Q: What does DFT-r2SCAN give for the (0001) surface of NiCuAl (P-3m1) (no spin)?
A: The surface energy is 1.8 J/m².

Task: estimate the DFT-r2SCAN result for tetragonal scandium cobalt boride (ScCo2B2) (I4/mmm, tetragonal).
Answer: bulk modulus B 184 GPa

Task: estimate the DFT-r2SCAN result for hexagonal niobium indium boride (Nb2InB) (P6_3/mmc, hexagonal).
Answer: mass per unit volume 7.83 g cm⁻³, decomposition energy (negative if stable) 19 meV atom⁻¹, E_coh 5.84 eV atom⁻¹ and N(E_F) 0.25 per eV per atom

Q: What does DFT-HSE06 give for monoclinic ZnV2O6 (zinc metavanadate) (C2/m, monoclinic)?
A: The calculated smallest direct band-gap energy E_g,dir is 4.15 eV, the mass per unit volume is 3.75 g cm⁻³ and the decomposition energy (negative if stable) is 18 meV atom⁻¹.
Experimentally, it has a smallest direct gap of 2.6 eV (powder, diffuse reflectance). Experimentally, ZnV2O6 (C2) has a density of 4350 kg/m³, or 4.35 g/cm³.